Task: estimate the DFT-PBE result for ScIn2AlO6 (Cm) (+1% uniaxial strain along [100]).
Answer: volume per atom 13.2 A^3/atom

Measurements on unstrained CuTlSe2 (I-42d) find a volume of 24.81 Å³/atom (diffraction).
Task: estimate the PBE+U result for CuTlSe₂ (I4̄2d) (ε_biax = -0.75% in the (001) plane).
Answer: volume per atom 26.5 A^3/atom

Task: estimate the PBE+U result for LiFeCO₄ (Pnma).
Answer: volume per atom 9.9 A^3/atom

Task: estimate the PBE+D3(BJ) result for BiSn (Fm3̄m) (ε_[110] = +1%, uniaxial).
Answer: volume per atom 31.4 A^3/atom

In the lab, unstrained WO3 (P6/mmm) shows a volume of 14.99 Å³/atom (diffraction).
Q: What does MACE-MPA-0 (machine-learned potential) give for h-tungstic oxide (P6/mmm) (ε_[112̄0] = -0.5%, uniaxial)?
A: The volume per atom is 15.6 A^3/atom.

In the lab, SrCl2 (Fm-3m) shows a volume of 28.23 Å³/atom (diffraction).
Q: What does DFT-r2SCAN give for fluorite-type SrCl2 (Fm-3m)?
A: The volume per atom is 28.5 A^3/atom.

Q: What does DFT (LDA) give for In₃PAs₂ (Imm2)?
A: The volume per atom is 26.5 A^3/atom.

Q: What does DFT (LDA) give for CrMoO₆ (P4/mmm)?
A: The volume per atom is 12.4 A^3/atom.

Q: What does DFT-PBEsol give for ZrSnTe4 (Cmmm)?
A: The volume per atom is 33.5 A^3/atom.

Measurements on YAlO3 (P63/mmc) find a volume of 12.34 Å³/atom (diffraction).
Q: What does DFT-PBEsol give for yttrium orthoaluminate (YAlO₃) (R3m)?
A: The volume per atom is 11.7 A^3/atom.

Q: What does PBE+D3(BJ) give for GaSBr (Pmmn) (ε_[010] = -1.2%, uniaxial)?
A: The volume per atom is 22.8 A^3/atom.

Task: estimate the rigid-ion Morse (force field) result for ordered Mg₀.₅Zn₀.₅O (R3m) (ε_biax = -1.2% in the (0001) plane).
Answer: volume per atom 11.7 A^3/atom

Q: What does DFT-PBEsol give for HfWO₄ (Pc)?
A: The volume per atom is 10.8 A^3/atom.

Q: What does r2SCAN+rVV10 give for CaLa₂BiO₆ (R3̄)?
A: The volume per atom is 15.9 A^3/atom.

Task: estimate the DFT-PBE result for Bi₄SbO₄Br (C2/m).
Answer: volume per atom 20.9 A^3/atom

As measured, unstrained ZrNiSn (F-43m) has a volume of 19.04 Å³/atom (diffraction).
Task: estimate the DFT (LDA) result for half-Heusler zirconium nickel tin (ε_biax = -1% in the (001) plane).
Answer: volume per atom 17.8 A^3/atom

Measurements on MgAl2C2 (P-3m1) find a volume of 11.49 Å³/atom (298 K, diffraction).
Q: What does revPBE give for T2-MgAl₂C₂?
A: The volume per atom is 11.8 A^3/atom.

Q: What does DFT-r2SCAN give for Mg3ZnSe4 (P-43m)?
A: The volume per atom is 25.4 A^3/atom.

Task: estimate the DFT-PBE result for Cd₂CrMoO₈ (I4̄m2) (remark: doubtful).
Answer: volume per atom 14.2 A^3/atom

When MgGeO3 (C2/c) is measured, the volume is 10.88 Å³/atom (293 K, diffraction).
Task: estimate the PET-MAD-S 1.6 (machine-learned potential) result for MgGeO3 (C2/m).
Answer: volume per atom 10.8 A^3/atom

In the lab, MnS (F-43m) shows a volume of 21.95 Å³/atom (diffraction).
Task: estimate the DFT-PBEsol result for manganese monosulfide (MnS) (R3̄m).
Answer: volume per atom 15.9 A^3/atom

Q: What does DFT-r2SCAN give for ZnI₂O₆ (P2₁) (ε_biax = -1.5% in the (001) plane)?
A: The volume per atom is 14.5 A^3/atom.

In the lab, SiO2 (P42/mnm) shows a volume of 7.77 Å³/atom (diffraction).
Task: estimate the DFT-PBE result for rutile-type silicon dioxide.
Answer: volume per atom 8.0 A^3/atom

Q: What does DFT-r2SCAN give for Pt₂Ge₃ (Pnma)?
A: The volume per atom is 17.6 A^3/atom.

Task: estimate the DFT-PBEsol result for LiLu₂Pt (Fm3̄m).
Answer: volume per atom 19.6 A^3/atom

Q: What does PBE+D3(BJ) give for HfSnS4 (P-3m1) (-1% uniaxial strain along [11-20])?
A: The volume per atom is 22.0 A^3/atom.

Q: What does DFT-PBEsol give for Mn₂Fe₂N (Pmma) (remark: doubtful)?
A: The volume per atom is 10.0 A^3/atom.

Task: estimate the PET-MAD-S 1.6 (machine-learned potential) result for ordered W₀.₅Mo₀.₅N (P3̄m1) (remark: doubtful: the cells may differ in a second way, such as a distortion that only some of them made, so their differences needn't come from the stated change).
Answer: volume per atom 10.0 A^3/atom

Q: What does DFT-PBE give for In₃P₂As (P3m1)?
A: The volume per atom is 27.5 A^3/atom.

Q: What does rev-vdW-DF2 give for ordered Hg₀.₅Zn₀.₅Se (P4̄m2)?
A: The volume per atom is 26.4 A^3/atom.

Q: What does DFT-r2SCAN give for ordered InTe₀.₅S₀.₅ (Fmmm)?
A: The volume per atom is 30.2 A^3/atom.

Q: What does TPSS give for InGa₃Al₂Sb₆ (P3m1)?
A: The volume per atom is 30.6 A^3/atom.